Calculated properties

monoclinic Br3Y (C2/m, #12), isolated sheet, number of layers: 3; PBE+D3(BJ); nearest-neighbor distance averaged over all atoms: 2.794 Å; distance between the outermost atomic planes: 16.01 Å; mean spacing of neighbouring layers: 6.398 Å
monoclinic SSeW (C2/m, #12), isolated sheet, 1-layer; r2SCAN+rVV10; theoretical E_g (direct): 1.826 eV [expt.: SSeW (alloy, P63/mmc): optical gap = 1.77 eV (1 layer, micro-photoluminescence peak)]